At the GGA-PBE level, Sr2NbHfO6 (P4/mmm, #123) shows a V/N of 13.8 A^3/atom. According to DFT-LDA, Nb2WMoS8 (Cm) (-3% uniaxial strain along [001]) has a V/N of 17.2 A^3/atom. According to PBE+U, CuNi5O8 (R-3m) has a V/N of 10.1 A^3/atom. At the SevenNet-l3i5 (machine-learned potential) level, B2 CoFe (Pm-3m) shows a V/N of 11.5 A^3/atom. When it is measured, the volume is 11.66 Å³/atom (diffraction). According to revPBE, WTaSiN (Pmm2) has a V/N of 13.5 A^3/atom. According to GGA-PBE, La2CdGe (Amm2) has a V/N of 29.5 A^3/atom. At the GGA-PBEsol level, LaRu3As2 (P6/mmm) (-1.6% biaxial strain in the (0001) plane) shows a V/N of 16.8 A^3/atom. According to GGA-PBE, orthorhombic RhPtO$_4$ (Pmmm, orthorhombic) (ε$_{biax}$ = -2.4% in the (001) plane) has a V/N of 10.6 A^3/atom. At the TPSS level, orthorhombic Cd$_4$Zn$_3$Te$_7$ (Imm2, orthorhombic) shows a V/N of 32.7 A^3/atom. At the SevenNet-l3i5+D3(BJ) (machine-learned potential) level, tetragonal ordered Mg$_{0.5}$Hg$_{0.5}$Br$_2$ (P$\bar{4}$m2, tetragonal) shows a V/N of 32.6 A^3/atom. According to Tersoff (force field), orthorhombic SiO$_2$ (Fddd, orthorhombic) has a V/N of 14.9 A^3/atom. When SiO2 (P3221) is measured, the volume is 12.56 Å³/atom (diffraction). According to GGA-PBEsol, ScPb2TaO6 (Pmm2) has a V/N of 13.6 A^3/atom. According to GGA-PBE, GeSi3C3Sn (P3m1) has a V/N of 14.3 A^3/atom. According to PET-OMAD-S (machine-learned potential), orthorhombic ZnSiN2 (Pna21) (-1.5% uniaxial strain along [010]) has a V/N of 10.2 A^3/atom. According to PET-OMAD-S (machine-learned potential), trigonal ordered Mg$_{0.5}$Zn$_{0.5}$S$_{0.5}$Se$_{0.5}$ (P3m1, trigonal) (uniaxially strained by -0.8% along [0001]) has a V/N of 22.4 A^3/atom. At the GGA-PBEsol level, cubic YZn (Fm$\bar{3}$m, cubic) shows a V/N of 24.7 A^3/atom. In experiments on YZn (Pm-3m), the volume is 22.56 Å³/atom (diffraction). According to PET-MAD-S 1.6 (machine-learned potential), orthorhombic Si$_5$C$_3$Ge$_2$ (Imm2, orthorhombic) (under an applied pressure of 1.5 GPa) has a V/N of 14.4 A^3/atom. At the rev-vdW-DF2 level, trigonal Ge$_2$Sn$_5$C$_5$ (P3m1, trigonal) shows a V/N of 16.8 A^3/atom. According to PET-OMat-S (machine-learned potential), tetragonal MgSc$_2$Ga$_2$ (P4/mbm, tetragonal) (ε$_{biax}$ = +1% in the (001) plane) (remark: doubtful: it relaxed to a cell whose proportions differ from the given one's by over 8%) has a V/N of 20.2 A^3/atom. As measured, unstrained MgSc2Ga2 (P4/mbm) has a volume of 20.07 Å³/atom (293 K, diffraction). At the PBE+D3(BJ) level, CsHSO4 (P2_1/c) (ε_biax = -1% in the (100) plane) shows a V/N of 15.7 A^3/atom. In the lab, unstrained CsHSO4 (P21/c) shows a volume of 16.31 Å³/atom (diffraction). According to GGA-PBEsol, GaAl2B2N5 (R3m) (R3m order with 12% unlike pairs) has a V/N of 8.8 A^3/atom. At the MACE-MPA-0 (machine-learned potential) level, rhombohedral PbSiCS (R3m, rhombohedral) (under an applied pressure of 2 GPa) shows a V/N of 22.7 A^3/atom. According to PET-MAD-S 1.6+D3(BJ) (machine-learned potential), cubic ordered Al$_{0.25}$Ga$_{0.75}$Sb (P$\bar{4}$3m, cubic) (uniaxially strained by -2.4% along [111]) has a V/N of 28.2 A^3/atom. According to MACE-MPA-0 (machine-learned potential), orthorhombic LiPTeO$_6$ (Imma, orthorhombic) has a V/N of 11.9 A^3/atom.